VO2(B) in C2/m / GGA-PBEsol / density of states within about 0.4 eV of the Fermi energy 0.430 states/eV per atom / spin polarization P close to the Fermi level 81.88 %
Ga2AlN3 in Cm / MACE-MPA-0 (machine-learned potential) / V/N 11.4 Å³ per atom
B2 CuZr, biaxial ε∥ = +1.5%, (111) plane / GGA-PBE / calculated bandgap energy 0.00 eV
ZrSe2, 2D form / GFN1-xTB (tight binding) / calculated bandgap energy 0.68 eV
zinc-blende CdSe in F-43m, +1% biaxial strain in the (001) plane / GGA-PBE / reciprocal of the direction-averaged inverse hole effective mass 0.131 m_0 / strain energy per atom 0.614 meV atom⁻¹ / mean in-plane normal stress in the tension-positive convention 0.404 GPa; vs expt.: unstrained CdSe (P63mc): hole mass 0.6 m_e (density-of-states)
4H-GeC, biaxial ε∥ = +2%, (0001) plane / DFT-LDA / lowest q = 0 optical phonon frequency ν_opt (minus sign if imaginary) 123.7 cm-1
orthorhombic SiSe2 in Ibam, fixed SiS2 cell / PBE0 / calculated lowest direct band-gap energy E_dir 3.034 eV
rhombohedral Sn4C3Ge in R3m, biaxial ε∥ = +2.4%, (0001) plane / DFT-LDA (remark: doubtful) / strain energy per atom 12.04 meV atom⁻¹
orthorhombic Ga4P2AsSb in Pmm2 / SevenNet-l3i5 (machine-learned potential) (remark: without LO-TO splitting) / highest phonon wavenumber at q = 0 (without LO–TO splitting) 315 cm-1
cubic BAs / GFN1-xTB (tight binding) (remark: without LO-TO splitting) / highest phonon wavenumber at q = 0 (without LO–TO splitting) 703 cm-1; vs expt.: highest zone-centre phonon 698 cm⁻¹ (zinc blende, single crystal, 294 K, Raman spectroscopy)
tetragonal NbBi in I41md / DFT-LDA (remark: doubtful) / c44 43.46 GPa / Poisson's ratio (Voigt–Reuss–Hill average) 0.334
anatase HfO2 / HSE06@PBE / calculated lowest direct band-gap energy E_dir 6.559 eV; vs expt.: HfO2 (monoclinic, P21/c): smallest direct gap 5.61 eV (powder, 300 K, diffuse reflectance)
tetragonal NaCuClI in P4/mmm / PET-MAD-S 1.6 (machine-learned potential) / c44 9.02 GPa / Poisson's ratio (Voigt–Reuss–Hill average) 0.314 / longitudinal wave speed cL in a polycrystal 3.583 km s⁻¹ / polycrystalline shear wave velocity 1.865 km s⁻¹ / elastic Debye temperature θD 215.6 K
D023 TiAl3 in I4/mmm / optB88-vdW / density of states within about 0.2 eV of the Fermi energy 0.337 states/eV per atom
orthorhombic Mo3VS8 in Imm2, ε = +1.5% along [001], all other strain components zero / GFN1-xTB (tight binding) (remark: doubtful: it relaxed to a cell whose proportions differ from the given one's by over 8%) / density of states within about 0.4 eV of the Fermi energy 0.473 states/eV per atom / strain energy per atom 1.566 meV atom⁻¹ / uniaxial stress (tension positive) 1.803 GPa
monoclinic Ag2Ni3Sn2 in C2/m, [010] axis strained uniaxially by +1.5% / GGA-PBE / calculated bandgap energy 0.00 eV
monoclinic SnSiO4 in P21 / GGA-PBEsol / lattice constant a 7.502 angstrom / cell length b 7.478 angstrom / unit cell dimension c 7.503 angstrom / crystallographic density Dx 3.326 g/cm3 / mean nearest-neighbour distance 1.733 angstrom / conventional unit-cell parameter β 90.05 °
PbZrO2Se in P4/mmm / DFT-LDA / bulk modulus 120 GPa
Sc2BN3 in I4/mmm / PET-MAD-S 1.6 (machine-learned potential) / lowest q = 0 optical phonon frequency ν_opt (minus sign if imaginary) -445.7 cm-1
orthorhombic NaCuVO4 in Cmcm / GGA-PBE / density of states within about 0.4 eV of the Fermi energy 0.453 states/eV per atom / maximum local spin moment 0.001 μB
Pb2HfZrO6 in R3m / GGA-PBE / electron effective mass m* 0.36 m_0
MoTe2, sheet, +3% uniaxial strain in its plane, at right angles to a shortest lattice vector / HSE06@PBE / E_vac − E_VBM 4.97 eV
BiTaSe4 in P-6m2 / SCAN (remark: doubtful: it includes the strain energy of another functional's geometry) / E_f -0.27 eV/atom
monoclinic Ta5WN3 in Cm, biaxial ε∥ = -2%, (100) plane / r²SCAN / maximum distance from N to its first-shell neighbors 2.161 angstrom / relative change in the (100) interplanar spacing 1.679 %
hexagonal InGaO3 in P63/mmc / PET-MAD-S 1.6 (machine-learned potential) / c44 103.6 GPa / Poisson's ratio (Voigt–Reuss–Hill average) 0.306 / longitudinal wave speed cL in a polycrystal 6.741 km s⁻¹ / polycrystalline shear wave velocity 3.564 km s⁻¹ / elastic Debye temperature θD 525.6 K
LaLiH2F2 in R3m, at 8 GPa / PBE+D3 / V/N 10.8 Å³ per atom
tetragonal SrZrO3 in I4/mcm, fixed BaZrO3 cell / DFT-LDA / electron effective mass m* 0.65 m_0
Cd2SSe in R3m, +1.8% shear strain between [11-20] and [0001] / GGA-PBE (remark: doubtful: the differences between the cells may be largely numerical noise or rounding) / electron effective mass m* 0.08 m_0
hexagonal CdPbPF in P-6m2 / PW91 / density of states within about 0.2 eV of the Fermi energy 0.263 states/eV per atom / average Fermi velocity 6.566 10⁵ m/s
CaCo2Se4 in Fd-3m / PET-OMAD-S (machine-learned potential) / bulk modulus 78 GPa
rhombohedral In4NPSb2 in R3m / PET-MAD-S 1.6 (machine-learned potential) / V/N 27.1 Å³ per atom
orthorhombic AgCu2Al3 in Fmm2, biaxial ε∥ = +0.8%, (001) plane / r²SCAN / maximum distance from Cu to its first-shell neighbors 2.733 angstrom / relative change in the (001) interplanar spacing -0.883 %